Benchmark for NiCl2·4H2O (P21/c)

### Density
| source | value | notes |
|---|---|---|
| r2SCAN+U+rVV10 | 2.34 g/cm³ | calculated |
| experiment | 2.217 g/cm³ | monoclinic, 295 K, flotation |

### Volume
| source | value | notes |
|---|---|---|
| r2SCAN+U+rVV10 | 9.54 Å³/atom | calculated |
| experiment | 10.10 Å³/atom | 295 K, diffraction |

### Formation energy
| source | value | notes |
|---|---|---|
| r2SCAN+U+rVV10 | -1.097 eV/atom | calculated |
| experiment | -363.5 kcal/mol for NiCl2(H2O)4, or -1.051 eV/atom | formation enthalpy, single crystal, 291 K |
| experiment | -362.5 kcal/mol for NiCl2(H2O)4, or -1.048 eV/atom | formation enthalpy, 298.15 K |